Computed values

| Compound | Symmetry | Case | Method | Remark | Result | measured |
|---|---|---|---|---|---|---|
| CuMg$_{2}$InS$_{4}$ | Pmn2$_{1}$, #31 | - | HSE06 hybrid DFT | - | calculated minimum vertical gap between the valence and conduction bands 2.43 eV | - |
| zinc-blende MgSe | F-43m | - | r2SCAN meta-GGA | - | bulk modulus K 50 GPa | MgSe (Fm-3m): bulk modulus = 62.8 GPa (powder, energy-dispersive X-ray diffraction under pressure) |
| KNa$_{2}$BN$_{2}$ | I4/mmm, #139 | - | G0W0 with the Bethe-Salpeter equation (from r2SCAN) | - | G0W0-BSE energy of the first direct exciton 3.82 eV; calculated electron–hole binding energy counted in the optical gap E$_{opt}$ 0.81 eV | - |
| CoRu3 | P63/mmc | - | G0W0@r2SCAN | - | hot-electron lifetime at 2 eV (G0W0) 3.9 fs; electron λ$_{inel}$ (2 eV, G₀W₀) 1.75 nm; electron λ$_{inel}$ (5 eV, G₀W₀) 1.6 nm; inelastic lifetime τ of 2 eV holes in the G0W0 approximation 5.5 fs; inelastic scattering length of holes at 2 eV in the G0W0 approximation 1.0 nm | - |
| Fe$_{3}$Co | P4/mmm, #123 | (111)-oriented surface | r2SCAN meta-GGA | - | WF 4.92 eV | - |
| Ba2SnSe2S2 | Ama2 | - | PBEsol, with HSE06's band energies | - | hole momentum relaxation time 9 fs; μ$_{h}$ (best axis, full matrix elements) 19 cm²/(V s); thermopower magnitude at a hole density of 10¹⁸ cm⁻³ from the same model 510 μV K⁻¹; HSE06 valence-band density-of-states mass 1.09 m_e; electron weighted mobility μ$_{w}$ (mobility × DOS mass^(3/2)) 12 cm²/(V s); product of the hole mobility and the 3/2 power of the relative DOS effective mass 16 cm²/(V s) | - |
| AgGa2AsSe2 | I-4m2 | - | derived from AMSET without the carriers' screening of phonons (r2SCAN's bands fitted to HSE06's, with spin-orbit coupling), and from the phonons' Boltzmann equation (r2SCAN+rVV10) | - | dimensionless figure of merit at 600 K, optimised over electron concentration, with the phonon thermal conductivity scaled from 300 K 0.426 | - |
| PrNi$_{2}$Sn$_{2}$ | I4/mmm, #139 | (103)-oriented surface, no spin | r2SCAN+rVV10 | - | surface energy per unit area 1.02 J m⁻² | - |
| InSnO2 | R-3m | - | the Boltzmann equation for a metal (r2SCAN, scaled by Ziman's formula, with PBEsol's spin-orbit correction) | - | phonon-limited resistivity at 77 K from the Ziman formula (r2SCAN, including any spin-orbit correction) 3.27 μΩ-cm | - |
| Li$_{2}$MnV(PO$_{4}$)$_{2}$F$_{2}$ | P$\bar{1}$, #2 | - | Boltzmann equation in the hybrid HSE06 | without scattering by spins | maximum-to-minimum directional phonon thermal conductivity ratio at 300 K from HSE06 1.88; phonon thermal conductivity κ$_{ph}$ at 300 K in the direction of poorest heat conduction, calculated with HSE06 1.90 W/m·K; HSE06-BTE ⟨κ$_{l}$⟩ at 300 K 2.65 W/m·K | - |
| cubic ZnIn$_{2}$S$_{4}$ | - | temperature: 300 | r2SCAN meta-GGA | - | lattice contribution to the c-axis thermal conductivity at 300 K from Boltzmann transport theory at the r2SCAN level 6.42 W/m·K | - |
| Y$_{2}$(CN$_{2}$)$_{3}$ | R$\bar{3}$c, #167 | - | r2SCAN meta-GGA | - | maximum zone-center phonon frequency without the nonanalytic correction 2257 1/cm; frequency of the most intense Raman mode in the 700–1400 cm⁻¹ range 1366 1/cm; scattering efficiency S of the strongest band at Raman shifts from 700 to 1400 cm⁻¹ 111.0 10⁻⁹ per cm and steradian; integrated intensity of the strongest Raman peak between 700 and 1400 cm⁻¹ relative to the whole spectrum 11 %; total Raman scattering efficiency in the 700–1400 cm⁻¹ range (excluding LO modes) 135.5 10⁻⁹ per cm and steradian | - |